Calculated properties

compound & symmetry & system & method & result & lab value \\
\hline
LiMg6Ga2AlTe9 & C222, No. 21 & - & r2SCAN+rVV10 & atomic volume 31.6 Å3/atom & - \\
ScGaTi2NbSbO12(0 1 0) slab & Cm, No. 8 & - & r2SCAN meta-GGA & valence band maximum below the vacuum level 7.97 eV & - \\
irarsite (IrAsS) & P213 & temperature: 300 & HSE06 hybrid DFT & κL along c at 300 K (HSE06, phonon BTE) 46.35 W/(m K) & - \\
Cs2AgVSe4 & Fddd, No. 70 & - & the Bethe-Salpeter equation (on r2SCAN's bands) & BSE binding energy of the lowest singlet exciton 1.018 eV; splitting between the lowest singlet and the first non-dark singlet 204 meV; energy of the lowest singlet exciton relative to the lowest triplet 133.5 meV & - \\
NbAl3B8 & P6/mmm, No. 191 & - & isotropic Eliashberg theory in r2SCAN & isotropic Eliashberg Tc (r2SCAN) 3.1 K & - \\
AgAsO3 & R-3, No. 148 & - & HSE06+D3 & calculated min. direct gap 2.34 eV; ρ_calc 6.60 g cm⁻³; ΔE vs. competing phases -45 meV/atom & - \\
B2 ScRu & Pm-3m, No. 221 & - & r2SCAN meta-GGA & atomic volume 16.3 Å3/atom & volume 16.43 Å³/atom (diffraction) \\
pyrite-type MgTe2 & Pa-3 & gap: own, wavelength: 1550, thickness: 500 & r2SCAN with independent particles and HSEsol's gap & polarization anisotropy of the absorption onset 0.00 eV; linear absorption coefficient at a wavelength of 1550 nm 0.00 per μm; maximum theoretical power conversion efficiency (PCE) of a solar absorber layer 500 nm thick 11.8 %; ion-clamped dielectric constant within the independent-particle approximation (IPA) 8.61 & - \\
TaW2Si6 & I4/mmm, No. 139 & - & r2SCAN, with independent particles & k_film(365 nm) 2.41; thin-film refractive index (n) at λ = 365 nm 4.11 & - \\
Zr6InSb(1 1 1) slab & Pm-3, No. 200 & - & r2SCAN meta-GGA & surface energy σ 1.54 J/m^2 & - \\
Mn5Sn7 & I4mm, No. 107 & - & r2SCAN, with independent particles & k_film(193 nm) 2.24; thin-film refractive index (n) at λ = 193 nm 0.95; film thickness required to reach an optical density of 3 at 193 nm 50 nm & - \\
CsSn2Cl6 & Fm-3m, No. 225 & - & G0W0 from r2SCAN & G0W0/r2SCAN relative band narrowing at EF -13 %; r2SCAN+G0W0 occupied QP bandwidth 9.13 eV; Fermi-level renormalisation factor Z from single-shot GW on r²SCAN 0.65 & - \\
NaSc2Te4 & P2/m, No. 10 & spin-orbit: if heavy & the Boltzmann equation for a metal (r2SCAN, scaled by Ziman's formula, with PBEsol's spin-orbit correction) & ρph(77 K) from Ziman's formula (r2SCAN, with any SOC correction) 12.74 μΩ cm & - \\
YTiOF5 & I4mm & - & r2SCAN meta-GGA & calculated electronic band gap 4.37 eV & - \\
Fe4AlGe & C2/m, No. 12 & - & r2SCAN meta-GGA & total magnetic moment per atom 1.67 μ_B/atom & - \\
CsRbInSb2 & Pnma, No. 62 & - & r2SCAN+rVV10 & atomic volume 42.1 Å3/atom & - \\